Calculated properties

In2CoSn (F-43m) / SevenNet-0 (machine-learned potential) / volume: 21 Å³ per atom
monoclinic Ir2NiSe4 (C2/m), uniaxial strain ε = -0.8% along [001] / PET-OMat-S (machine-learned potential) / volume: 19 Å³ per atom
orthorhombic Au3Ti (Pmmn) / MACE-MPA-0 (machine-learned potential) / lowest optical phonon at the zone centre (negative if imaginary): 59.01 cm⁻¹
triclinic MoNbPt2Si6W (P1), P1-type order, 0% pairs of dissimilar atoms / HSEsol (remark: doubtful: it includes the strain energy of another functional's geometry) / energy relative to the Cm order: -3.627 meV/atom
β-HgS (F-43m) / ωB97X / calculated smallest direct gap: 4.573 eV [measured: HgS (F-43m): optical gap = 0.54 eV (film, absorption edge from transmission and reflection)]
alpha-PbO2-type tin dioxide, -4.5% (100) biaxial strain / optB88-vdW / mean electron effective mass: 0.18 electron masses [measured: unstrained SnO2 (P42/mnm): electron mass = 0.3 m_e (density-of-states)]
MnIr4CuGa2 (P4/mmm) / SCAN (remark: not the ground state) / net magnetic moment: 0.5 μB per atom
monoclinic In2O7Ti2 (C2/m), +2% (001) biaxial strain, out-of-plane dimension fixed / HSE06 hybrid DFT / calculated band gap: 4.6 eV
TlInBiH (P3m1) / rev-vdW-DF2 / lowest optical phonon at the zone centre (negative if imaginary): 35.49 cm⁻¹
tetragonal AlB4N5 (I-4) / DD-r²SCANH / calculated band gap: 6.1 eV
tetragonal CoCu3Ni12 (P4/mmm) / DFT (PBEsol) / formation energy: 0.0 eV per atom
monoclinic Al5Cu4Rh (C2/m), +4.5% (010) biaxial strain, out-of-plane dimension fixed / r2SCAN meta-GGA / density of states within about 0.2 eV of the Fermi level: 0.289 states/eV per atom / energy relative to the unstrained cell: 50.64 meV/atom / mean in-plane stress, positive in tension: 11.46 GPa
tetragonal HgPbS2 (I-42d) / r²SCANh / calculated band gap: 1.8 eV
Cs2CdAsH (P21/m) / HSE06 hybrid DFT / calculated band gap: 2.1 eV
cubic AuW3 (Pm-3n), uniaxial strain ε = +0.8% along [111] / r2SCAN meta-GGA / lattice constant a: 5.044 Å / density: 19.37 g/cm³ / mean distance to the nearest neighbour: 2.596 Å / shortest distance from Au to its first shell of neighbours: 2.819 Å / longest distance from Au to its first shell of neighbours: 2.820 Å / mean transverse strain: -0.350 %
rhombohedral AuBa4Li3Pd4Zn4 (R3m) / DFT (PBEsol) / density of states within about 0.4 eV of the Fermi level: 0.498 states/eV per atom / shear modulus (Hill average): 16.57 GPa / Young's modulus (Hill average): 44.15 GPa / elastic constant C11: 83.35 GPa / elastic constant C12: 43.93 GPa / elastic constant C13: 23.49 GPa